Crystal & Space group & System & experiment & Functional & Result \\
\hline
RbAgCdTe2 & Pnma & (012) surface & - & r2SCAN+rVV10 & surface energy 0.39 J/m² \\
BaTi2O5 & C2 & - & band gap = 3.4 eV (single crystal, optical absorption edge) & r²SCAN & calculated band gap 2.57 eV \\
BaHgSn & P6$_3$/mmc, No. 194 & (0001) surface & - & r²SCAN & surface energy 0.66 J/m² \\
MgAu2O4 & I41/a & - & - & r2SCANh & calculated least direct gap 2.72 eV; calculated band gap with spin-orbit coupling 2.55 eV; density 9.73 g/cm³; energy above competing phases 13 meV/atom \\
La$_2$BiTh$_2$SbO$_2$NH & Pmm2, No. 25 & - & - & HSE & volume 21.3 Å³ per atom \\
Ta5Se8 & C2/m & - & - & r2SCAN+rVV10 & volume 21.8 Å³ per atom \\
TaMo & Cmmm & - & - & G₀W₀@r2SCAN & lifetime of electrons at 2 eV by G0W0 16.9 fs; inelastic mean free path of electrons at 2 eV by G0W0 10.3 nm; inelastic mean free path of electrons at 5 eV by G0W0 1.1 nm; lifetime of holes at 2 eV by G0W0 5.5 fs; inelastic mean free path of holes at 2 eV by G0W0 1.7 nm \\
ScHf$_3$C$_4$ & Pm-3m, No. 221 & - & - & r²SCAN & spin polarisation of the current, negative for the minority spin 0.00 %; lowest plasma frequency of any direction 5.04 eV; highest plasma frequency of any direction 5.04 eV; resistivity times mean free path 13.4 10⁻¹⁶ Ω m²; resistivity times mean free path, along the best axis 13.4 10⁻¹⁶ Ω m²; resistivity times mean free path, along the worst axis 13.4 10⁻¹⁶ Ω m² \\
PbSc$_2$Te$_4$ & Pnma, No. 62 & - & - & HSE & formation energy -1.14 eV per atom \\
Ba$_{12}$Hf$_6$Zr$_5$TiO$_{36}$ & Pmmm, No. 47 & - & - & GGA-PBEsol & magnetic moment 0.00 μB per atom \\
(NO$_2$)B$_2$F$_7$ & C2/c, No. 15 & - & - & r2SCAN+rVV10 & volume 12.6 Å³ per atom \\
Zr$_2$NiOsSb$_2$ & P-4m2, No. 115 & (001) surface, no spin & - & r²SCAN & surface energy 1.77 J/m² \\
Co$_3$RhO$_6$ & R3, No. 146 & temperature: 300 & - & HSE & lattice thermal conductivity along c at 300 K by the Boltzmann equation in HSE06 76.13 W/(m K) \\
LuAlTeO6 & P312 & - & - & HSE & magnetic moment 0.00 μB per atom \\
AgCuRh2O4 & P-6m2 & - & - & r2SCAN+U & highest vibration at Γ, without the longitudinal shift 693 cm⁻¹; share of the strongest infrared line in the strength of all 77 %; strength of the strongest infrared line 2412 km/mol per formula unit; strength per volume of all the infrared lines 32.02 km/mol per Å³; frequency of the strongest infrared line 563 cm⁻¹ \\
Ti$_2$Ta$_2$O$_9$ & P2/m, No. 10 & - & - & r²SCAN & calculated band gap 1.98 eV \\